| Compound | Symmetry | Method | Remark | Result | lab value |
|---|---|---|---|---|---|
| scandium silicide Sc2Si | I4/mcm, no. 140 | r2SCAN | the magnetic order is undecided | largest atomic moment 0.45 μB; magnetisation 0.35 T; size of the spin polarisation at Fermi level 4 %; lead of parallel spins over the best other order 10 meV per magnetic atom | - |
| β-Mn2V2O7 | - | r²SCAN+U | - | largest atomic moment 4.14 μB; magnetisation 0.83 T; lead of parallel spins over the best other order 1 meV per magnetic atom | Mn2V2O7 (alpha, triclinic, P-1): ordered moment = 5.19 μB (single crystal, for Mn, 4 K, single-crystal neutron diffraction refinement) |
| Ni2GeAs2TeO12 | P312 | HSE06 | - | largest atomic moment 1.79 μB; magnetisation 0.00 T; lead of parallel spins over the best other order -3 meV per magnetic atom | - |
| lithium cobalt oxide LiCo2O4 | Imma, no. 74 | r²SCAN+U | - | largest atomic moment 1.07 μB; magnetisation 0.00 T; lead of parallel spins over the best other order -18 meV per magnetic atom | - |
| wolframite-type NiMoO4 | - | r²SCAN+U | - | largest atomic moment 1.69 μB; magnetisation 0.00 T; lead of parallel spins over the best other order -10 meV per magnetic atom | NiMoO4 (C2/m): ordered moment = 1.45 μB (for Ni, 1.5 K, neutron powder diffraction) |
| CaFeMoSb2(PO4)6 | R3, no. 146 | r²SCAN+U | - | largest atomic moment 4.05 μB; magnetisation 0.05 T; lead of parallel spins over the best other order -10 meV per magnetic atom | - |
| radium manganese oxide Ra2MnO3 | Pnma, no. 62 | r²SCAN+U | - | largest atomic moment 3.87 μB; magnetisation 0.00 T; lead of parallel spins over the best other order -26 meV per magnetic atom | - |
| Mn2NbGa intermetallic | Cmcm, no. 63 | r2SCAN | - | largest atomic moment 3.45 μB; magnetisation 0.00 T; size of the spin polarisation at Fermi level 0.00 %; lead of parallel spins over the best other order -12 meV per magnetic atom | - |
| copper zinc oxide Cu2ZnO4 | Fd-3m, no. 227 | r2SCAN | - | largest atomic moment 1.03 μB; magnetisation 0.66 T; lead of parallel spins over the best other order 4 meV per magnetic atom | - |
| lanthanum bismuth nitride La3BiN | P63/mmc, no. 194 | r²SCAN+rVV10 | the magnetic order is undecided | largest atomic moment 0.05 μB; magnetisation 0.05 T; size of the spin polarisation at Fermi level 36 % | - |
| cesium vanadium oxide CsV3O6 | P21/m, no. 11 | r2SCAN | the magnetic order is undecided | largest atomic moment 1.04 μB; magnetisation 0.30 T | - |
| Ta13O33 | C2/m | r2SCAN | the magnetic order is undecided | largest atomic moment 0.17 μB; magnetisation 0.02 T; size of the spin polarisation at Fermi level 78 %; lead of parallel spins over the best other order 0.0 meV per magnetic atom | - |
| titanium mercury oxide Ti6Hg2O3 | P-3m1, no. 164 | r2SCAN | the magnetic order is undecided | largest atomic moment 0.19 μB; magnetisation 0.00 T; size of the spin polarisation at Fermi level 0.00 %; lead of parallel spins over the best other order 0.0 meV per magnetic atom | - |
| MnFe2HfSb(PO4)6 | P1, no. 1 | r²SCAN+U | - | largest atomic moment 3.97 μB; magnetisation 0.00 T; lead of parallel spins over the best other order -3 meV per magnetic atom | - |
| barium vanadium molybdenum oxide Ba6VMo5O24 | P-1, no. 2 | r²SCAN+U | the magnetic order is undecided | largest atomic moment 0.59 μB; magnetisation 0.02 T; lead of parallel spins over the best other order 0.0 meV per magnetic atom | - |
| Cu(NO3)2 | I41/a, no. 88 | r²SCAN+U | the magnetic order is undecided | largest atomic moment 0.68 μB; magnetisation 0.08 T; lead of parallel spins over the best other order 0.0 meV per magnetic atom | - |
| ScTiAl4 intermetallic | F-43m, no. 216 | r2SCAN | - | largest atomic moment 0.85 μB; magnetisation 0.10 T; size of the spin polarisation at Fermi level 33 %; lead of parallel spins over the best other order 15 meV per magnetic atom | - |
| Sr2V2AsO3 | P4/nmm, no. 129 | r2SCAN | - | largest atomic moment 1.37 μB; magnetisation 0.00 T; size of the spin polarisation at Fermi level 0.00 %; lead of parallel spins over the best other order -60.6 meV per magnetic atom | - |
| MnO | P42/mnm | r2SCAN | - | largest atomic moment 3.86 μB; magnetisation 0.00 T; lead of parallel spins over the best other order -202 meV per magnetic atom | MnO (Fm-3m): ordered moment = 4.79 μB (for Mn) |
| Cu(HSO4)2 | P21/c, no. 14 | r²SCAN+U+rVV10 | the magnetic order is undecided | largest atomic moment 0.78 μB; magnetisation 0.08 T; lead of parallel spins over the best other order 0.5 meV per magnetic atom | - |
| Sr2Mg12Mn4Rh9Pd8 | P-3m1, no. 164 | r²SCAN+rVV10 | - | largest atomic moment 3.89 μB; magnetisation 0.00 T; size of the spin polarisation at Fermi level 0.00 %; lead of parallel spins over the best other order -30 meV per magnetic atom | - |
| scandium telluride Sc2Te | P4/nmm, no. 129 | r2SCAN | the magnetic order is undecided | largest atomic moment 0.47 μB; magnetisation 0.00 T; size of the spin polarisation at Fermi level 0.00 %; lead of parallel spins over the best other order -4 meV per magnetic atom | - |
| FeNiP | P4/nmm | r2SCAN | - | largest atomic moment 2.48 μB; magnetisation 0.00 T; size of the spin polarisation at Fermi level 0.00 %; lead of parallel spins over the best other order -146 meV per magnetic atom | - |
| actinium copper oxide Ac2CuO4 | I4/mmm, no. 139 | r2SCAN | - | largest atomic moment 0.50 μB; magnetisation 0.00 T; lead of parallel spins over the best other order -98 meV per magnetic atom | - |
| cesium mercury fluoride Cs6Hg3F2 | P4/mbm, no. 127 | r²SCAN+rVV10 | - | largest atomic moment 0.06 μB; magnetisation 0.02 T; size of the spin polarisation at Fermi level 17 % | - |
| cesium vanadium tin antimonide CsV6Sn2Sb4 | C2/m, no. 12 | r²SCAN+rVV10 | - | largest atomic moment 1.45 μB; magnetisation 0.00 T; size of the spin polarisation at Fermi level 0.00 %; lead of parallel spins over the best other order -41 meV per magnetic atom | - |
| Ba3Sr2Sc4WO13 | P4/mmm, no. 123 | r2SCAN | - | largest atomic moment 0.73 μB; magnetisation 0.00 T; size of the spin polarisation at Fermi level 0.00 %; lead of parallel spins over the best other order -91.8 meV per magnetic atom | - |
| strontium indium oxide Sr7In3O2 | Cmmm, no. 65 | r2SCAN | the magnetic order is undecided | largest atomic moment 0.10 μB; magnetisation 0.01 T; size of the spin polarisation at Fermi level 12 % | - |
| nickel platinum gallium sulfide Ni7PtGa16S32 | C2/m, no. 12 | r²SCAN+U+rVV10 | - | largest atomic moment 1.53 μB; magnetisation 0.00 T; lead of parallel spins over the best other order -7 meV per magnetic atom | - |
| yttrium titanium silicide YTiSi | I4/mmm, no. 139 | r2SCAN | - | largest atomic moment 0.92 μB; magnetisation 0.34 T; size of the spin polarisation at Fermi level 33 %; lead of parallel spins over the best other order 80 meV per magnetic atom | - |
| lanthanum manganese niobium oxide La2MnNbO6 | P21/c, no. 14 | r2SCAN | - | largest atomic moment 4.09 μB; magnetisation 0.35 T; lead of parallel spins over the best other order 20 meV per magnetic atom | - |
| 6H perovskite Ba3Fe2TeO9 | - | PBEsol | the magnetic order is undecided | largest atomic moment 3.42 μB; magnetisation 0.00 T | - |